Formula & Symmetry & Case & lab value & Theory & Remark & Result \\
\hline
YbIr & Pm-3m & - & volume = 18.73 Å³/atom (diffraction) & r²SCAN & - & mean atomic volume 18.9 Å3/atom \\
Hf4SSeTe6 & Pm & neutral Hf interstitial (Hf(i)), relative to the pure elements, supercell of 24 atoms & - & MACE-MPA-0+D3(BJ) (machine-learned potential) & - & defect formation energy -1.73 eV \\
α-tin selenide & - & sheet, 3-layer slab & - & r2SCAN+rVV10 & - & avg. NN distance r$_{NN}$ 2.735 Å; thickness t measured between outermost atomic centres 14.52 Å; avg. interlayer spacing 5.777 Å \\
Y3NiAl3Ge2 & P-62m & - & - & r2SCAN+rVV10 & - & E$_f$ -0.84 eV/atom \\
Hf$_2$CSb & P6$_3$/mmc, No. 194 & neutral Hf monovacancy, 32-atom simulation cell & - & rev-vdW-DF2 & - & electronic DOS in a window of about ±0.4 eV centered on the Fermi energy 0.452 states/eV per atom \\
TbNiAl2 & Cmcm & (001) surface, 6.8 Å film & - & PBEsol & - & surface energy 1.81 J/m² \\
In$_3$Ga$_3$PSb$_5$ & Cm, No. 8 & In-site Pb (next to 1 P and 3 Sb), site fraction 1/9 & - & r2SCAN+SOC & doubtful: it includes the strain energy of another functional's geometry & substitution energy E$_{sub}$ 1.15 eV \\
Ti3V2N4 & C2/m & - & - & PET-OMat-S (machine-learned potential) & - & G$_{VRH}$ 122.3 GPa; VRH Young's modulus 308.4 GPa; isotropic Poisson ratio (VRH) 0.261; longitudinal sound velocity v$_l$ (polycrystalline) 8.330 km/s; speed of sound (shear waves, polycrystal) 4.741 km/s; θ$_D$ from the mean sound velocity 722.9 K \\
ordered PbS$_{0.625}$Se$_{0.375}$ & P-1, No. 2 & - & - & HSE06 & - & computed maximum gap around the Fermi energy 0.834 eV; computed gap between the highest occupied and lowest unoccupied levels 0.834 eV \\
CaPtH4 & Immm & - & - & GLLB-SC & - & electron effective mass 0.30 m_e \\
ZrNb$_3$CN$_3$ & P3m1, No. 156 & (11-20) facet, film thickness 7.6 Å & - & PET-OMat-S (machine-learned potential) & - & surface energy 2.38 J/m² \\
Fe$_2$Pt$_3$Al & Cmmm, No. 65 & - & - & PBEsol & - & longitudinal sound velocity v$_l$ (polycrystalline) 4.867 km/s; speed of sound (shear waves, polycrystal) 2.530 km/s; θ$_D$ from the mean sound velocity 352.6 K \\
Ca2ScPt7P3 & I-4m2 & neutral Sc-on-Pt antisite (site 2 of 4), 26-atom cell & - & OFR2 & - & electronic DOS in a window of about ±0.4 eV centered on the Fermi energy 0.348 states/eV per atom \\
Sc$_3$CoIn$_2$ & P4/mmm, No. 123 & (110) facet, film thickness 6.7 Å & - & HSE06 & - & electronic DOS in a window of about ±0.2 eV centered on the Fermi energy 0.504 states/eV per atom; spin polarisation near the Fermi level 14.57 %; maximum spin magnetic moment on a single atom 1.853 μB \\
ZnAlAsSe & R3m, No. 160 & (11-20) facet, film thickness 8.0 Å & - & LAK & - & E$_{vac}$ − E$_{CBM}$ 3.46 eV \\
CoTi$_2$Ge$_2$ & P4/mbm, No. 127 & (100) facet, film thickness 6.1 Å & - & HSE06 & - & work function Φ 4.25 eV \\
PtPdIn & C2/m & - & - & r²SCAN & - & electronic DOS in a window of about ±0.4 eV centered on the Fermi energy 0.339 states/eV per atom \\
bismuth trifluoride & Cmcm, No. 63 & - & BiF3 (Fm-3m): volume = 12.09 Å³/atom (295 K, diffraction) & HSE06 & - & mean atomic volume 14.0 Å3/atom \\
HfSTe & - & S-site Br in a sheet, 25% Br doping & - & LDA & - & electronic DOS in a window of about ±0.4 eV centered on the Fermi energy 0.361 states/eV per atom \\
TiAgZn$_6$ & P4/mmm, No. 123 & Ti-site Zr, site fraction 1/4 & - & HSE06 & - & substitution energy E$_{sub}$ -0.39 eV \\
AcLaS$_4$ & Cm, No. 8 & (010) facet, film thickness 7.7 Å & - & PBEsol & - & IP 4.39 eV \\
TaMoCo$_5$Pt & Amm2, No. 38 & Ta-site Zr, 16.7% Zr doping & - & PBEsol & - & electronic DOS in a window of about ±0.4 eV centered on the Fermi energy 0.893 states/eV per atom; spin polarisation near the Fermi level -7.78 %; net magnetic moment of the simulation cell (spin only) 10.55 μB; maximum spin magnetic moment on a single atom 0.526 μB \\
TaMoO4 & Cmmm & - & - & PBEsol & - & electronic DOS in a window of about ±0.2 eV centered on the Fermi energy 0.566 states/eV per atom; G$_{VRH}$ 113.5 GPa; VRH Young's modulus 298.6 GPa; isotropic Poisson ratio (VRH) 0.315; longitudinal sound velocity v$_l$ (polycrystalline) 7.087 km/s; speed of sound (shear waves, polycrystal) 3.685 km/s \\
HfTi3Zn8 & P3m1 & neutral Zn vacancy (site 3 of 4), 36-atom cell & - & AM05 & - & electronic DOS in a window of about ±0.4 eV centered on the Fermi energy 0.870 states/eV per atom; spin polarisation near the Fermi level -1.59 %; net magnetic moment of the simulation cell (spin only) 11.4 μB; maximum spin magnetic moment on a single atom 1.069 μB \\